Computed values

At the optB88-vdW level, NaSb (P21/c, no. 14) shows a formation enthalpy of -0.38 eV/atom. In experiments on it, the formation enthalpy is -66.2 kJ/mol (at 298 K).
At the hybrid DFT (HSE06) level, Rh2S3 (Pbcn, no. 60) shows a formation enthalpy of -0.72 eV/atom. Measurements on it find a formation enthalpy of -262.47 kJ/mol (298 K).
According to r2SCAN+D4, farringtonite Mg3P2O8 has a volume per atom of 12.0 Å3/atom. In the lab, Mg3P2O8 (P21/c) shows a volume of 12.24 Å³/atom (296 K, diffraction).
According to r2SCAN with independent particles and HSE06's gap, where absorption reaches 1 per μm, tetragonal scheelite VBiO4 (I41/a, no. 88) (at the r2SCAN geometry) (remark: by direct transitions alone, 0.08 eV above the indirect gap) has a computed optical gap E_opt of 3.37 eV.
According to r2SCAN0, KI (Fm-3m, no. 225) has a highest zone-center phonon frequency with LO-TO splitting of 137 cm⁻¹ and a LO(Γ) frequency of 137 cm⁻¹. As measured, it has a zone-centre LO phonon of 139 cm⁻¹ (cubic).
At the PBE+D3 level, AlZr3 (Pm-3m, no. 221) shows a net magnetization of 0.00 μB per atom.
At the PBE+U level, NiSO4 (Cmcm, no. 63) shows a volume per atom of 11.4 Å3/atom. Experimentally, it has a volume of 10.68 Å³/atom (diffraction).
At the rev-vdW-DF2 level, BeSO4 (I-4) shows a volume per atom of 11.6 Å3/atom. In the lab, BeSO4 (I-4) shows a volume of 11.59 Å³/atom (diffraction).
At the optB86b-vdW level, In2Eu3P4 (Pnnm, no. 58) shows a net magnetization of 2.32 μB per atom.
At the SCAN level, AlSmO3 (Pnma, no. 62) shows a formation enthalpy of -3.65 eV/atom. When it is measured, the formation enthalpy is -1790 kJ/mol, or -3.7104 eV/atom (perovskite, 298 K).
At the HSEsol level, antifluorite SnMg2 (Fm-3m, no. 225) shows an ε_s of 22.8. Measurements on SnMg2 (Fm-3m) find a static permittivity of 23.75.
At the revPBE level, MgS (F-43m) shows a formation enthalpy of -1.39 eV/atom. Experimentally, MgS (Fm-3m) has a formation enthalpy of -84.39 kcal/mol (298 K).
At the vdW-DF3-opt2 level, L21 GaVNi2 shows a formation enthalpy of -0.29 eV/atom.
At the rev-vdW-DF2 level, TaCl5 (C2/m, no. 12) shows a length of lattice vector a of 18.351 Å, a cell length b of 17.805 Å, a lattice parameter c of 5.821 Å and a beta of 90.50 °.
According to SCAN, wakefieldite (VCeO4) has a volume per atom of 14.5 Å3/atom. Experimentally, it has a volume of 14.73 Å³/atom (diffraction).
At the DFT (r2SCAN) level, stannite-type SnCoCu2S4 shows a volume per atom of 19.4 Å3/atom. When it is measured, the volume is 19.63 Å³/atom (diffraction).
According to r2SCAN+rVV10 with independent particles and HSE06's gap, where absorption reaches 1 per μm, Bi4GeTe7 (P-3m1) (on the r2SCAN+rVV10 structure) has a computed optical gap E_opt of 1.08 eV. Measurements on it find a band gap of 0.21 eV (powder, temperature dependence of resistivity in the intrinsic region).
According to BLYP, BiTlTe2 (R-3m, no. 166) has a volume per atom of 39.7 Å3/atom.
At the vdW-DF-cx level, In2Na2GeSe6 (Cc, no. 9) shows a length of lattice vector a of 12.704 Å, a cell length b of 8.177 Å, a lattice parameter c of 12.801 Å and a beta of 108.78 °.
According to QSGW, α-Mg3Sb2 (at the r2SCAN+rVV10 geometry) has a computed band gap E_g of 1.09 eV. In the lab, Mg3Sb2 (P-3m1) shows a band gap of 0.82 eV (hexagonal).
According to revPBE, AlCr2C MAX phase has a volume per atom of 11.3 Å3/atom.
At the DFT (r2SCAN) level, half-Heusler SnNiZr (F-43m, no. 216) shows a length of lattice vector a of 6.117 Å. In experiments on SnNiZr (F-43m), a = 6.099 Å.
According to r2SCAN-L, CuSCN (Pbca, no. 61) has a formation enthalpy of 0.14 eV/atom.
According to PBE0, hexagonal CrH (P63/mmc) has a length of lattice vector a of 2.923 Å and a lattice parameter c of 4.742 Å. Experimentally, CrH (P63/mmc) has a = 2.719, c = 4.433 Å (powder, 8 K, neutron diffraction).
According to DFT-PBEsol, MnPS3 (C2/m, no. 12) has a spin moment at the Mn site of 4.05 μB. In experiments on MnPS3 (C2/m), the ordered moment is 4.43 μB (for Mn, by neutron diffraction).
According to SCAN, CuTlSe2 (I-42d, no. 122) has a volume per atom of 25.4 Å3/atom. Experimentally, it has a volume of 24.81 Å³/atom (diffraction).
At the rVV10 level, perovskite KCoF3 (Pm-3m) (remark: in its own antiferromagnetic order) shows a net magnetization of 0.00 μB per atom.
At the RPBE level, BiNbO4 (Pnna) shows a volume per atom of 15.2 Å3/atom. As measured, BiNbO4 (Pnna) has a volume of 13.83 Å³/atom (diffraction).
According to DFT (r2SCAN), calcite-type FeBO3 has a crystal cohesive energy of 5.97 eV/atom.
At the r2SCAN+D3 level, InVO4 (Cmcm) shows a formation enthalpy of -2.28 eV/atom.
According to DD-r2SCANH with spin-orbit coupling, orthorhombic PbSrO3 (Pnma, no. 62) (at the r2SCAN geometry) has a computed band gap E_g of 1.78 eV. Experimentally, it has a band gap of 1.76 eV (optical).
According to rev-vdW-DF2, Sn4As3 (R-3m, no. 166) (remark: without LO-TO splitting) has an ω_max(Γ) of 164 cm⁻¹. When Sn4As3 (R3m) is measured, the highest zone-centre phonon is 178 cm⁻¹ (single crystal, polarized Raman).